First-principles data

Crystal & Symmetry & System & experiment & Theory & Remark & Result \\
\hline
In₅Ga₂P₃As₄ & Cm & neutral v_In (site 3 of 5), supercell size: 42 atoms & - & r²SCAN & doubtful: the moment doesn't fit the electron count, so bands are partly filled on this k-mesh & total magnetic moment per cell 0.556 μ_B; largest on-site spin moment 0.182 μ_B \\
BeHg₅Te₆ & Cm & - & - & SevenNet-l3i5+D3(BJ) (machine-learned potential) & - & average volume per atom 32.6 A^3/atom \\
Au₅Zn₂Ga₂ & - & thin (001)-oriented layer, thickness ≈ 10 Å, indices referred to the ordered cell, Pt substituted for the outermost Au & - & LDA & - & work function φ 4.46 eV \\
TaSn₄Se₁₀ & P-3m1 & As_Se (site 2 of 5), 1/30 substitution & - & r2SCAN-L & doubtful: it includes the strain energy of another functional's geometry & energy of substitution 1.59 eV \\
Sr₅Sn₃ & Fmmm & - & - & HSE & - & calculated energy of the lowest unoccupied state relative to the highest occupied state 0.000 eV \\
VO & P4/nmm & - & - & r2SCAN-L & - & electronic DOS in a window of about ±0.2 eV centered on the Fermi energy 0.718 states/eV per atom; average band velocity magnitude at E_F 3.559 10⁵ m/s \\
La₂Zn₃Ga₄Sn & C222 & Li_Ga (site 2 of 3), 1/12 substitution & - & HSE & - & electronic DOS in a window of about ±0.4 eV centered on the Fermi energy 0.254 states/eV per atom \\
RhCo₃ & Pm-3m & (311) slab, slab thickness = 5.4 Å & - & GGA-PBEsol & - & total magnetic moment per atom 1.60 μB per atom \\
Sr₂Cu₂CoO₂S₂ & I4/mmm & (100) slab, slab thickness = 3.8 Å & - & HSE & - & calculated bandgap energy 0.00 eV \\
Sc₃GaN₄ & C2/m & Ge_Ga, 1/4 substitution & - & r2SCAN+SOC & - & energy of substitution 1.67 eV \\
SnGeTe₂ & C2 & neutral v_Sn (site 3 of 3), 36-site supercell, all Δμ = 0 relative to the elemental phases & - & optB88-vdW & doubtful: it includes the strain energy of another functional's geometry & energy of formation 0.99 eV \\
HfTiAuCu & P4mm & (110) slab, slab thickness = 6.9 Å & - & HISS & - & calculated bandgap energy 0.00 eV \\
Cu₂FeGeSe₄ & Fmm2 & Al_Ge, 1/4 substitution & - & r²SCAN & - & energy of substitution -1.54 eV \\
AgNO3 & P21212 & - & AgNO3 (Pbca): volume 12.97 Å³/atom (diffraction) & SCAN+rVV10 & doubtful: it relaxed to a cell whose proportions differ from the given one's by over 8% & average volume per atom 12.6 A^3/atom \\
WNi2 & P6/mmm & neutral C interstitial, 36-atom cell, Ni-rich & - & PET-OMat-S (machine-learned potential) & - & energy of formation 0.84 eV \\
InSe3 & P1 & - & - & r2SCAN+D3(BJ)-ATM & doubtful & directional harmonic mean hole mass ⟨1/m_h*⟩⁻¹ 0.947 m_e \\